First-principles data

Within AM05, MoAlB4 (P6/mmm) (-2.4% uniaxial strain along [1-100]) is found to have a density of electronic states g(E) within roughly 0.2 eV on either side of the Fermi level of 0.364 states/eV per atom.
Within r2SCAN, Ni3Zn3Si (R-3m) is found to have a volume of 13 Å³ per atom.
Within r²SCAN+rVV10, V5Cr (P4/mmm) is found to have a density of electronic states g(E) within roughly 0.2 eV on either side of the Fermi level of 1.422 states/eV per atom.
Within r2SCAN, MgCdZnO3 (P-3m1) (-3% uniaxial strain along [0001]) (remark: without LO-TO splitting) is found to have a maximum zone-center phonon frequency (no LO-TO splitting) of 616 1/cm.
Cs2MgH4 (I4/mmm) was studied in r2SCAN (remark: without LO-TO splitting), where its maximum zone-center phonon frequency (no LO-TO splitting) equals 1060 1/cm.
thorium nitride fluoride (R-3m) was studied in HSE06, where its calculated energy band gap equals 3.3 eV. As measured, it has a band gap of 3.0 eV (approximate experimental value).
Within PET-OMat-S (machine-learned potential), RuNiGaSi (Pmmm) (remark: without LO-TO splitting) is found to have a maximum zone-center phonon frequency (no LO-TO splitting) of 302 1/cm.
Within PBEsol, ordered Zn0.5Cd0.5Br2 (P2221) is found to have a lowest zone-centre optic mode frequency (negative when imaginary) of 23.01 1/cm, an average high-frequency dielectric constant of 3.598 and a static refractive index n(0) averaged over directions of 1.897.